First-principles data

formula	space group	case	functional	remark	result	measured
hexagonal ZrVS4	P-6m2, #187	-	PBE+D3(BJ)	-	volume per atom 19.0 Å³/atom	-
cubic SnOS	P213, #198	uniaxially strained by +3% along [110], zero transverse strain	DFT (PBE)	-	mean NN distance 2.309 Å; minimum distance from S to its nearest neighbors 2.612 Å; longest S–X distance (X = first-shell neighbor) 3.402 Å	-
WSSe	-	2D form	PET-MAD-S 1.6 (machine-learned potential)	-	frequency of the lowest Γ-point optical mode (negative values denote imaginary frequencies) 187.9 1/cm	-
tetragonal LuNi4As2	P42/mnm, #136	-	DFT (PBE)	-	lattice constant a 7.167 Å; cell length c 3.769 Å	-
monoclinic GeSi3	P2/m, #10	ε_biax = -2.4% in the (100) plane	SevenNet-0 (machine-learned potential)	-	frequency of the lowest Γ-point optical mode (negative values denote imaginary frequencies) 103.4 1/cm	-
tetragonal Si3GeSn2	I-4m2, #119	at 3 gigapascals	SevenNet-l3i5 (machine-learned potential)	-	frequency of the lowest Γ-point optical mode (negative values denote imaginary frequencies) 72.80 1/cm	-
Li6PBi	P-6m2	-1.5% biaxial strain in the (0001) plane	DFT (PBE)	-	strain perpendicular to the (0001) plane 0.108 %	-
orthorhombic Ba2ZrTiO6	Amm2, #38	ε_biax = -3% in the (001) plane	DFT (PBEsol)	-	longest Ba–X distance (X = first-shell neighbor) 3.198 Å; strain perpendicular to the (001) plane 2.287 %	-
Cs2AgGaCl6	P4/mmm	-	PET-OMat-S (machine-learned potential)	-	frequency of the lowest Γ-point optical mode (negative values denote imaginary frequencies) -157.5 1/cm	-
AlZrCN	P4/mmm	-1.5% biaxial strain in the (001) plane	DFT (PBE)	without LO-TO splitting	highest phonon wavenumber at q = 0 (without LO–TO splitting) 576 1/cm	-
hexagonal In2CO	P-6m2, #187	-	DFT (PBE)	-	frequency of the lowest Γ-point optical mode (negative values denote imaginary frequencies) 106.4 1/cm	-
tetragonal InCuO	P4322, #95	at 3 gigapascals	MACE-MPA-0 (machine-learned potential)	-	volume per atom 16.7 Å³/atom	-
orthorhombic GeSc2Te4	Cmme, #67	-	RPBE	doubtful: it includes the strain energy of another functional's geometry	formation enthalpy -0.79 eV/atom	-
hexagonal CoNi	P63/mmc, #194	-	MACE-MPA-0 (machine-learned potential)	-	formation enthalpy 0.01 eV/atom	-
orthorhombic Ba2YInSe5	Cmc21, #36	-	GLLB-SC	-	calculated band gap 2.38 eV	band gap = 2.31 eV (powder, diffuse reflectance)
tetragonal HfSi2N4	I-42d, #122	-	DFT (PBE)	-	ρ 6.486 g/cm3; mean NN distance 1.797 Å; lattice constant a 7.127 Å; cell length c 5.861 Å; mean distance between the hafnium site and the 4 closest atoms 2.121 Å	-
monoclinic Ge2Si5C5	Cm, #8	at 3 gigapascals	DFT (PBE)	-	longest Ge–X distance (X = first-shell neighbor) 2.299 Å; (V − V_0)/V_0 -2.212 %	-
Fe2Co6NiSi3	I4/mmm	+2% uniaxial strain along [100]	DFT (r2SCAN)	-	electronic density of states near the Fermi level (within about 0.4 eV) 0.428 states/eV per atom; spin polarization P close to the Fermi level -24.24 %; highest spin moment of any atom 3.002 Bohr magnetons	-
rhombohedral CdHgTe2	R3m, #160	-	DFT (r2SCAN)	-	volume per atom 35.4 Å³/atom	-
tetragonal Hf3SnS8	I-42m, #121	-	DFT (PBEsol)	-	formation enthalpy -1.16 eV/atom	-
Pd3Nb2Se8	Pbam	at 1.5 GPa	DFT (PBEsol)	-	electron band mass 0.51 mₑ	-
trigonal Al2AsSb	P3m1, #156	-	DFT (PBE)	-	ρ 3.893 g/cm3; mean NN distance 2.544 Å; lattice constant a 4.215 Å; cell length c 6.949 Å; mean distance between the aluminum site and the 4 closest atoms 2.591 Å	-
L10 FeNi	-	-	PBE+rVV10L	-	net spin moment 1.61 μ_B/atom	Fe0.5Ni0.5 (alloy, Fm-3m): saturation moment per atom = 1.69 μB (experimental value quoted from Swartzendruber et al.)
tetragonal CaSrAl7Ge	P4mm, #99	-	DFT (PBE)	-	ρ 2.985 g/cm3; mean NN distance 2.763 Å; lattice constant a 4.424 Å; cell length c 11.06 Å; mean distance between the calcium site and the 16 closest atoms 3.449 Å	-